crystal & space group & theory & remark & result & expt. \\
\hline
trigonal NiTiTeO₆ & P3̄1c, trigonal & r²SCAN+U & - & maximum atomic magnetic moment μ$_{max}$ 1.76 μB; spontaneous magnetization 0.00 T; ferromagnetic stabilization energy relative to the lowest competing magnetic order -4 meV per magnetic atom & - \\
Mn$_5$SiB$_2$ & I4/mcm, no. 140 & PBEsol & - & maximum atomic magnetic moment μ$_{max}$ 1.27 μB; spontaneous magnetization 1.00 T; modulus of the electron spin polarization P(E$_F$) 18 %; ferromagnetic stabilization energy relative to the lowest competing magnetic order 18 meV per magnetic atom & saturation moment per atom 0.7662 μB (polycrystal, 5 K, SQUID magnetometry) \\
Cu4O3 & I41/amd & r2SCAN & - & maximum atomic magnetic moment μ$_{max}$ 0.57 μB; spontaneous magnetization 0.00 T; ferromagnetic stabilization energy relative to the lowest competing magnetic order -30 meV per magnetic atom & ordered moment 0.46 μB (for Cu, on Cu²⁺, the only magnetic site, by neutron diffraction, on a natural single crystal) \\
Fe$_3$Rh & Fm$\bar{3}$m, no. 225 & r2SCAN & - & maximum atomic magnetic moment μ$_{max}$ 3.12 μB; spontaneous magnetization 2.22 T; modulus of the electron spin polarization P(E$_F$) 36 %; ferromagnetic stabilization energy relative to the lowest competing magnetic order 231 meV per magnetic atom & Fe0.75Rh0.25 (alloy): saturation moment per atom 2.39 μB (0 K) \\
Ca$_2$FeNi$_{16}$ & R3m, no. 160 & r2SCAN & - & maximum atomic magnetic moment μ$_{max}$ 3.15 μB; spontaneous magnetization 0.62 T; modulus of the electron spin polarization P(E$_F$) 68 %; ferromagnetic stabilization energy relative to the lowest competing magnetic order 22 meV per magnetic atom & - \\
ZrNi3Ge2 & C2/m & r2SCAN & the magnetic order is undecided & maximum atomic magnetic moment μ$_{max}$ 0.26 μB; spontaneous magnetization 0.00 T; modulus of the electron spin polarization P(E$_F$) 0.00 %; ferromagnetic stabilization energy relative to the lowest competing magnetic order -3 meV per magnetic atom & - \\
Ba$_3$VO$_6$ & Cmc2$_1$, no. 36 & r2SCAN & the magnetic order is undecided & maximum atomic magnetic moment μ$_{max}$ 0.51 μB; spontaneous magnetization 0.06 T; ferromagnetic stabilization energy relative to the lowest competing magnetic order 1 meV per magnetic atom & - \\
Mg$_4$VO$_5$ & C2/m, no. 12 & r²SCAN+U+rVV10 & - & maximum atomic magnetic moment μ$_{max}$ 2.19 μB; spontaneous magnetization 0.00 T; ferromagnetic stabilization energy relative to the lowest competing magnetic order -148 meV per magnetic atom & - \\
Mn$_3$Zn$_{11}$ & Cmmm, no. 65 & r2SCAN & - & maximum atomic magnetic moment μ$_{max}$ 3.56 μB; spontaneous magnetization 0.00 T; modulus of the electron spin polarization P(E$_F$) 0.00 %; ferromagnetic stabilization energy relative to the lowest competing magnetic order -34 meV per magnetic atom & - \\
Gd2SiO5 & Pnma & r2SCAN & the magnetic order is undecided & maximum atomic magnetic moment μ$_{max}$ 6.86 μB; spontaneous magnetization 0.40 T; ferromagnetic stabilization energy relative to the lowest competing magnetic order -3 meV per magnetic atom & - \\
Ba$_3$Nb$_2$O$_7$ & I4/mmm, no. 139 & HSE06 & - & maximum atomic magnetic moment μ$_{max}$ 0.10 μB; spontaneous magnetization 0.03 T & - \\
Y16TiMo15O48 & P-1 & r²SCAN+U & - & maximum atomic magnetic moment μ$_{max}$ 1.67 μB; spontaneous magnetization 0.02 T; ferromagnetic stabilization energy relative to the lowest competing magnetic order -53 meV per magnetic atom & - \\
Cu24CoSn4W3S32 & I-42m & r2SCAN & - & maximum atomic magnetic moment μ$_{max}$ 1.63 μB; spontaneous magnetization 0.00 T; modulus of the electron spin polarization P(E$_F$) 0.00 %; ferromagnetic stabilization energy relative to the lowest competing magnetic order -8 meV per magnetic atom & - \\
NaMnVO$_4$ & Pnma, no. 62 & r²SCAN+rVV10 & - & maximum atomic magnetic moment μ$_{max}$ 4.00 μB; spontaneous magnetization 0.00 T; ferromagnetic stabilization energy relative to the lowest competing magnetic order -13 meV per magnetic atom & - \\
Zn$_2$MnTa$_2$O$_8$ & C2/c, no. 15 & HSE06 & - & maximum atomic magnetic moment μ$_{max}$ 4.26 μB; spontaneous magnetization 0.00 T; ferromagnetic stabilization energy relative to the lowest competing magnetic order -9 meV per magnetic atom & - \\
cubic Laves phase YCo$_2$ & - & r2SCAN & - & maximum atomic magnetic moment μ$_{max}$ 1.47 μB; spontaneous magnetization 0.50 T; modulus of the electron spin polarization P(E$_F$) 75 %; ferromagnetic stabilization energy relative to the lowest competing magnetic order 35 meV per magnetic atom & YCo2 (amorphous): saturation moment per atom 1.07 μB (approximate, moment per Co atom) \\